crystal  symmetry  case  functional  result  experimental value
cubic Fe (001)  Fm3̄m, no. 225  d_slab = 3.6 Å  WC  average DOS within approximately ±0.2 eV of the Fermi level 0.883 states/eV per atom; electron spin polarization in an energy window around EF -39.16 %; largest atomic spin magnetic moment 2.580 Bohr magnetons  -
GeS  R3m  (11-20) surface, 3.8 Å film  HSE06@PBE  theoretical lowest direct band-gap energy E_dir 2.190 eV  bulk GeS (Pnma): smallest direct gap = 1.7 eV (single crystal, 20 K, photoreflectance)